The (110) face of 3C-AlN (d_slab = 6.2 Å) was studied in PBE0@PBE, where its computed min. direct gap equals 4.639 eV. Experimentally, AlN (F-43m) has a smallest direct gap of 5.93 eV (film, spectroscopic ellipsometry).

ScSi2NbO8 in I-4m2 was studied in HSE06, where its computed widest band gap in the vicinity of the Fermi level equals 4.428 eV and its computed gap between the highest occupied and lowest unoccupied levels equals 4.428 eV.

The (110) surface of PtGa in P213 (3.5 Å film) was studied in PBE, where its density of states N(E) averaged over approximately EF ± 0.2 eV equals 0.531 states/eV per atom.

A (11-20) film of InGaAlAs3 (about 8 Å thick (on the ordered crystal's own axes), with N for the outermost As) was studied in HSE06@PBE, where its conduction band minimum below the vacuum level equals 3.90 eV.

The (110) face of tetragonal RuRhAl2 in P4/mmm (d_slab = 10.5 Å) was studied in r²SCAN, where its electron work function equals 4.76 eV.

The neutral lithium interstitial (Li_{i}) in trigonal SrMg2FeH8 in P-3m1 (36-atom simulation cell) was studied in SCAN (remark: doubtful: the moment doesn't fit the electron count, so bands are partly filled on this k-mesh), where its total magnetic moment per cell equals 0.702 Bohr magnetons and its largest local magnetic moment (spin contribution) equals 0.180 Bohr magnetons.

Within PBEsol+D3, a phosphorus dopant on a sulfur site (PS) (site 2 of 3) in trigonal Mg2Zn4S3Te3 in P3m1 (1 out of 9) (remark: doubtful) is found to have a total magnetic moment per cell of 0.221 Bohr magnetons and a largest local magnetic moment (spin contribution) of 0.043 Bohr magnetons.

Within LDA, the (001) face of orthorhombic Ta2TiC3 in Immm (d_slab = 9.3 Å) is found to have a density of states N(E) averaged over approximately EF ± 0.2 eV of 0.351 states/eV per atom.

Within LDA, tetragonal Li2Mg4GaAg in P4/mmm (remark: doubtful: it includes the strain energy of another functional's geometry) is found to have an enthalpy of mixing ΔH_mix from the Fm-3m end members LiMg2Ag and LiMg2Ga of -22.14 meV per atom.

Within HSE06, a gallium dopant on a manganese site (GaMn) in rutile-type MnF2 (1 out of 8) (remark: doubtful) is found to have a computed widest band gap in the vicinity of the Fermi level of 1.956 eV. Experiment gives undoped MnF2 (rutile, P42/mnm) a band gap of 9.0 eV.

cubic AuLiGa in F-43m was studied in PBE+D3(BJ), where its density of states N(E) averaged over approximately EF ± 0.2 eV equals 0.427 states/eV per atom and its ⟨vF⟩ equals 8.813 10⁵ m/s.

monoclinic Co2NiPtSi8 in P2/m was studied in PET-OMat-S (machine-learned potential), where its E_f equals -0.43 eV/atom.

Within PBE, monoclinic SnGeSi2O8 in C2 (remark: doubtful) is found to have a directional harmonic mean hole mass ⟨1/mh*⟩⁻¹ of 3.863 m_0.

Within PET-OMat-S (machine-learned potential), Cr substituting for Mn in MnSb in P63/mmc (1 in 16) is found to have a substitution energy of 0.30 eV.

trigonal Ta2C in P-31m was studied in PET-MAD-S 1.6 (machine-learned potential), where its bulk modulus B0 equals 262 GPa.

Within WC, the (11-20) surface of InAl2As3 in P3m1 (8.2 Å film) (remark: doubtful: it includes the strain energy of another functional's geometry) is found to have a surface energy σ of 0.64 J/m^2.

MgZnGe2O6 in R3 was studied in SevenNet-0 (machine-learned potential), where its isotropic shear modulus μ (Hill approximation) equals 65.89 GPa, its Young's modulus (Voigt–Reuss–Hill average) equals 174.3 GPa, its elastic tensor component C11 equals 316.7 GPa, its elastic tensor component C12 equals 140.4 GPa, its elastic tensor component C13 equals 85.06 GPa and its elastic tensor component C33 equals 246.6 GPa.

The (001) face of orthorhombic CuTaS3 in Pnma (d_slab = 5.8 Å) was studied in PBEsol, where its surface energy σ equals 0.21 J/m^2.

The (111) surface of Cu in Fm-3m (6.2 Å film) was studied in PBEsol, where its electron work function equals 4.86 eV. When it is measured, the work function is 4.94 eV (single crystal, (111) face, clean surface).

The (100) surface of MgSiO3 in C2/m (5.2 Å film) was studied in PBEsol, where its conduction band minimum below the vacuum level equals 3.45 eV.

Within PW91, the (0001) face of trigonal Au2Cu in P-3m1 (d_slab = 19.8 Å) is found to have a computed VBM–CBM gap of 0.00 eV.

Within PBE, a silicon dopant on an indium site (SiIn) (site 3 of 3) in tetragonal In5P3Bi2 in I-4m2 (20% Si substitution) is found to have a density of states N(E) averaged over approximately EF ± 0.4 eV of 0.141 states/eV per atom.

The (010) face of monoclinic SnGeTe2 in Cm (d_slab = 4.3 Å) was studied in HSE06@PBE, where its computed min. direct gap equals 1.079 eV.

Within HSE06, a zirconium dopant on a tantalum site (Zr_{Ta}) in orthorhombic TaVO5 in Pnma (1 out of 4) (remark: doubtful) is found to have a total magnetic moment per cell of 0.995 Bohr magnetons.